First-principles data

BaPb2S3 in I4/mmm by DFT-HSE06 => calculated least direct gap 1.75 eV, density 6.23 g/cm³
Ba7Ga2(PO4)6 in R3 by DFT-HSE06 => calculated least direct gap 6.44 eV
InPS4 in I-4 by r²SCAN+rVV10 => calculated least direct gap 2.90 eV; vs expt.: band gap = 3.44 eV
Cs2GeBrCl3 in Cm by DFT-HSE06 => calculated least direct gap 2.88 eV
RbBeF3 in Cmc21 by DFT-HSE06 => calculated least direct gap 8.99 eV
YNb3S6 in Cm by DFT-HSE06 => calculated least direct gap 1.49 eV
K4HgSb2 in R-3m by DFT-HSE06 => calculated least direct gap 1.47 eV, density 3.15 g/cm³, energy above competing phases -63 meV/atom
Mg6SbPN2 in P4/mmm by DFT-HSE06 => calculated least direct gap 1.93 eV, calculated band gap with spin-orbit coupling 1.75 eV
Zn2SiO4-I by DFT-HSE06 => calculated least direct gap 4.84 eV; vs expt.: band gap = 5.4 eV (willemite)
Tl3TaS4 in I-43m by DFT-HSE06 => calculated least direct gap 3.27 eV; vs expt.: band gap = 2.7 eV (optical absorption edge)
BaInGeH in P3m1 by DFT-HSE06 => calculated least direct gap 0.83 eV, density 5.67 g/cm³, energy above competing phases -32 meV/atom
NbSeCl in P63mc by optB86b-vdW => calculated least direct gap 1.30 eV
chalcopyrite AgGaTe2 by DFT-HSE06 => calculated least direct gap 1.18 eV; vs expt.: band gap = 1.32 eV (chalcopyrite, 300 K)
CaSn(AsO4)2 in C2/m by DFT-HSE06 => calculated least direct gap 4.41 eV
CaY2Se4 in P2/m by DFT-HSE06 => calculated least direct gap 1.93 eV
LiMgAlH6 in P321 by DFT-HSE06 => calculated least direct gap 4.76 eV